| Crystal | Symmetry | Case | Method | Remark | Result | experimental value |
|---|---|---|---|---|---|---|
| Pb4Th5 | No. 193 | As substitutional on Pb (9-fold site), substituted fraction x = 1/16 | HSE06 hybrid DFT | - | substitutional energy -1.10 eV | - |
| AlInP2 | No. 6 | - | HSE06 hybrid DFT | - | theoretical maximum gap around the Fermi energy 2.253 eV; theoretical E_gap (HOMO-LUMO) 2.253 eV | Al0.5In0.5P (alloy, F-43m): smallest direct gap 2.69 eV (film, 5 K) |
| LaO6Y3 | No. 8 | - | r2SCAN meta-GGA | - | bulk modulus B 135 GPa | - |
| MgAg2Zn | Fm-3m | (110) surface, 9.0 Å film | vdW-DF3-opt2 | - | electronic density of states near the Fermi level (within about 0.2 eV) 0.348 states/eV per atom | - |
| Rh5TiZn2 | No. 139 | - | DFT (PBEsol) | - | electronic density of states near the Fermi level (within about 0.2 eV) 0.559 states/eV per atom; Voigt–Reuss–Hill shear modulus 107.2 GPa; Hill Young's modulus E_H 277.6 GPa; C11 349.2 GPa; C12 148.9 GPa; C13 188.3 GPa | - |
| (001)-oriented GeNiSiY surface | No. 63 | 6.0 Å thick film | r2SCAN meta-GGA | - | theoretical VBM–CBM gap 0.00 eV | - |
| Ti3TaNb | C2/m | - | r2SCAN+D3(BJ)-ATM | - | electronic density of states near the Fermi level (within about 0.2 eV) 1.279 states/eV per atom | - |
| (001)-oriented Ge2LaLi surface | No. 62 | 21.5 Å thick film | r2SCAN meta-GGA | - | work function 3.40 eV | - |
| NbTa2W9 | No. 71 | - | DFT (PBEsol) | - | volume per atom 16.1 Å3/atom | - |
| AgAu4Ga3La2 | No. 21 | In substitutional on Au (site 2 of 3), substituted fraction x = 1/12 | r2SCAN meta-GGA | - | electronic density of states near the Fermi level (within about 0.4 eV) 0.519 states/eV per atom | - |
| (100)-oriented As2BaCaCd surface | No. 36 | 8.8 Å thick film | HSE06 hybrid DFT | - | electron affinity (EA) 2.80 eV | - |
| (10-10)-oriented NiRh2Zn3 surface | No. 164 | 10.8 Å thick film | r2SCAN+rVV10 | - | work function 4.68 eV | - |
| NiSbSn | No. 166 | In substitutional on Sn, 12.5% In doping | r2SCAN meta-GGA | - | unit cell dimension a 4.509 angstrom; c 21.16 angstrom; average distance from the dopant site to its 4 nearest neighbors 2.761 angstrom; volume change per atom -0.524 % | - |
| (11-20)-oriented AgIrLa2 surface | No. 166 | 8.4 Å thick film | SG4 | doubtful: it includes the strain energy of another functional's geometry | surface energy per unit area 0.98 J/m^2 | - |
| AgAlTe2 | I-42d | - | PET-OMat-S (machine-learned potential) | - | formation energy -0.37 eV atom⁻¹ | - |
| (10-10)-oriented copper diselenide surface | No. 194 | 9.8 Å thick film | DFT (PBEsol) | - | electronic density of states near the Fermi level (within about 0.2 eV) 0.546 states/eV per atom | - |
| MoNbSe8Ta2 | No. 187 | neutral Se monovacancy (site 2 of 4), pure-element reservoirs, 36-atom supercell | HSE06 hybrid DFT | doubtful: it includes the strain energy of another functional's geometry | E_form 2.40 eV | - |
| (11-20)-oriented FeIr2 surface | No. 164 | 6.7 Å thick film | MGGAC | - | net magnetic moment μ 1.25 Bohr magnetons per atom | - |
| (101)-oriented Nb2Pt surface | No. 140 | 10.0 Å thick film | HSE06 hybrid DFT | - | electronic density of states near the Fermi level (within about 0.2 eV) 0.745 states/eV per atom | - |
| BaCa2Sn | Cmcm | - | DFT (PBEsol) | - | volume per atom 38.2 Å3/atom | - |
| Cd2ZnO3 | Imm2 | Ga substituting for Cd, 1 in 10 | r2SCAN meta-GGA | - | substitutional energy -2.09 eV | - |
| Mo3V13 | No. 38 | neutral Mo monovacancy (next to 3 Mo and 11 V), 32-atom supercell, Mo-rich conditions | SCAN+rVV10 | doubtful: it includes the strain energy of another functional's geometry | E_form 3.21 eV | - |
| AsHf | No. 160 | - | r2SCAN meta-GGA | - | electronic density of states near the Fermi level (within about 0.4 eV) 0.263 states/eV per atom | - |
| PbSSeSn | No. 8 | neutral Se monovacancy (site 2 of 2), pure-element reservoirs, 36-atom supercell | r2SCAN+rVV10+SOC | doubtful: it includes the strain energy of another functional's geometry | E_form 1.99 eV | - |
| CsCl-type AlY | - | neutral Al monovacancy, 32-atom supercell | r2SCAN meta-GGA | - | electronic density of states near the Fermi level (within about 0.4 eV) 0.435 states/eV per atom | - |
| CdCu2S2SiTe2 | No. 5 | Sb substitutional on Te, substituted fraction x = 1/8 | DFT (PBEsol) | - | substitutional energy 0.97 eV | - |
| Mg3Hf2 | R-3m | Zr substituting for Hf, 1 in 14 | r2SCAN meta-GGA | - | electronic density of states near the Fermi level (within about 0.4 eV) 0.588 states/eV per atom | - |
| Ge2LaRu2Sr | No. 99 | - | BEEF-vdW | - | electronic density of states near the Fermi level (within about 0.4 eV) 0.675 states/eV per atom | - |
| (100)-oriented Ag2GeSTe2 surface | No. 36 | 6.5 Å thick film | HSE06 hybrid DFT | - | surface energy per unit area 0.09 J/m^2 | - |
| BaGa4Pd3 | No. 123 | - | r2SCAN meta-GGA | - | unit cell dimension a 4.396 angstrom; c 8.278 angstrom | - |
| PdS6Ti2 | No. 2 | nanosheet, 2-layer-thick film | rVV10 | - | cleavage energy E_cl 0.47 J/m^2 | - |
| CoIr | No. 164 | - | HISS | - | electronic density of states near the Fermi level (within about 0.2 eV) 0.435 states/eV per atom; spin polarization around the Fermi energy 20.90 %; highest spin magnetic moment among all atomic sites 2.321 μB | - |